| Formula | Symmetry | System | measured | Theory | Remark | Result |
|---|---|---|---|---|---|---|
| SiH | P-3m1 | - | - | rev-vdW-DF2 | - | formation energy per atom 0.1 eV per atom |
| AlIn2GaO6 | R3 | - | - | PBE | - | cell volume per atom 11 Å³/atom |
| ZrSnTe | P4/nmm | Va_Sn[0] center, 24-atom supercell, referenced to the pure elements | - | revPBE | doubtful: it includes the strain energy of another functional's geometry | formation enthalpy 0.1 eV |
| BaPd2As2 | P2/m | Va_Ba[0] center, 30 atoms/cell | - | r2SCAN | - | density of states within about 0.4 eV of the Fermi energy 0.454 states/eV per atom |
| Si5C | - | (11-20)-oriented film, t_film ≈ 7 Å, surface ∥ parent {110}_cubic, outermost Si → Sn | - | PBE+D3 | - | vacuum work function 4.2 eV |
| ThCr2Si2-type ScCo2Si2(100) surface | - | film thickness 5.6 Å | - | SevenNet-0 (machine-learned potential) | - | surface energy σ 2.0 J/m^2 |
| ordered Hf0.5Ti0.5Si2 | P-1 | Va_Si[0] center (next to 2 Hf, 2 Si and 4 Ti), 36-atom supercell, referenced to the pure elements | - | PBEsol | - | formation enthalpy 1.0 eV |
| Co2Cu2Al(110) surface | Imm2 | film thickness 6.2 Å | - | rVV10 | - | vacuum work function 4.9 eV |
| MgIn2 | - | (010)-oriented film, ~9 Å thick ({001} of the parent tetragonal lattice), outermost In replaced by Ga | - | PBEsol | - | vacuum work function 3.9 eV |
| ordered Sn0.5Ge0.5SSe | P2/m | nanosheet, 1-layer-thick film | - | HSE03 | - | E_vac − E_CBM 5.5 eV |
| Sb2SeTe2 | Pm | nanosheet, 2-layer slab | bulk Sb2SeTe2 (alloy, R-3m): band gap = 0.38 eV (4.2 K, infrared transmission) | GLLB-SC | - | calculated band gap Eg 0.7 eV |
| SnGe2N4 | Pm | - | - | r2SCAN | - | cell volume per atom 14 Å³/atom |
| NbSiAs(100) surface | P4/nmm | film thickness 10.4 Å | - | PET-MAD-S 1.6 (machine-learned potential) | - | surface energy σ 2.0 J/m^2 |
| ordered In0.6Ga0.4P0.4As0.6(11-20) surface | R3m | film thickness 4.2 Å | - | PBE | - | average nearest-neighbor distance ⟨dNN⟩ 2.453 Å; film thickness measured between the outermost atomic centers 2.917 Å; shortest nearest-neighbor distance 2.317 Å |
| GaAlNAs | P3m1 | - | - | SevenNet-0 (machine-learned potential) | - | cell volume per atom 17 Å³/atom |
| GaAsP2 | Cm | - | - | PET-OMat-S+D3(BJ) (machine-learned potential) | without LO-TO splitting | maximum zone-center phonon frequency (no LO-TO splitting) 354 1/cm |